DFT results

| Compound | Symmetry | System | Theory | Remark | Atomic volume [Å³ per atom] | observed |
|---|---|---|---|---|---|---|
| AlN (aluminum nitride) | No. 160 | -1.6% uniaxial strain along [0001] | GGA-PBEsol | - | 10 | unstrained AlN (P63mc): volume = 10.43 Å³/atom (diffraction) |
| Al₃PAs₂ | No. 119 | -1% biaxial strain in the (001) plane | GFN1-xTB (tight binding) | - | 21 | - |
| NbZn₂Ag intermetallic | No. 123 | - | LDA | - | 15 | - |
| O3-NaCoO₂ | No. 166 | -1% biaxial strain in the (0001) plane | PET-MAD-S 1.6+D3(BJ) (machine-learned potential) | - | 9 | - |
| Sc3C2 | P-3m1 | - | PET-OMat-S (machine-learned potential) | - | 16 | - |
| WHf₃S₈ (tungsten hafnium sulfide) | No. 187 | - | r²SCAN+D3(BJ) | - | 21 | - |
| In₂AsN | No. 123 | - | HISS | - | 18 | - |
| LiAgIn₂ intermetallic | No. 225 | - | r²SCAN | - | 20 | - |
| Ag₂HgPbS₂TeSe | No. 1 | - | GGA-PBEsol | - | 27 | - |
| Sn₂Ta₃SbO₁₂ | No. 1 | - | MACE-MPA-0 (machine-learned potential) | - | 14 | - |
| Al₂Se₅ (aluminum selenide) | No. 87 | - | SevenNet-0 (machine-learned potential) | - | 26 | - |
| BaRuAs | P4/nmm | - | r²SCAN+SOC | - | 29 | - |
| PbO (lead oxide) | No. 225 | - | SevenNet-l3i5 (machine-learned potential) | - | 18 | PbO (P4/nmm): volume = 19.63 Å³/atom (78 K, diffraction) |
| Sn5Ge4Pb3 | P3m1 | - | PET-OMAD-S (machine-learned potential) | - | 32 | - |
| MgLaGe2 | P4/mmm | - | MACE-MPA-0 (machine-learned potential) | - | 23 | - |
| Mg₂HfO₄ (magnesium hafnium oxide) | No. 12 | - | PBEsol+U | - | 13 | - |
| Mo₃WO₁₂ (molybdenum tungsten oxide) | No. 1 | - | r²SCAN+SOC | - | 13 | - |
| Ba₂Sr₂CaO₅ (barium strontium calcium oxide) | No. 8 | - | r²SCAN | - | 18 | - |
| AgC₂N₃ | No. 62 | -2% uniaxial strain along [001] | GGA-PBEsol | doubtful: the cell isn't fully relaxed | 15 | unstrained AgC2N3 (Pnma): volume = 14.53 Å³/atom (diffraction) |
| NbSi₄C₅ | No. 82 | - | GFN1-xTB (tight binding) | - | 12 | - |
| TiVMo₂N₂ (titanium vanadium molybdenum nitride) | No. 44 | - | HSE | - | 11 | - |
| Cs₂PbClI₂Br₃ | No. 42 | - | HSE | - | 42 | - |
| FeIr₇ intermetallic | No. 225 | - | PET-OMat-S (machine-learned potential) | not the ground state | 14 | - |
| Sn₃SiGe₃C₃ | No. 8 | - | HSE | - | 17 | - |
| chalcopyrite CdSiAs₂ | - | - | GGA-PBEsol | - | 24 | - |
| Ti4In | Immm | - | GGA-PBEsol | - | 18 | - |
| MgSc₂Rh intermetallic | No. 99 | at 6 GPa | LDA | doubtful | 18 | - |
| Zr₄C₂SbS | No. 187 | - | r²SCAN-L | - | 17 | - |
| TaRhRu2 | I-4m2 | - | GGA-PBEsol | - | 14 | - |
| Pt₂IrZn intermetallic | No. 65 | - | PET-OMat-S (machine-learned potential) | - | 15 | - |
| Na₂TlPSe₄ | No. 121 | - | PET-OMat-S (machine-learned potential) | - | 30 | - |
| HfTiSi (hafnium titanium silicide) | No. 69 | - | PET-OMat-S (machine-learned potential) | - | 17 | - |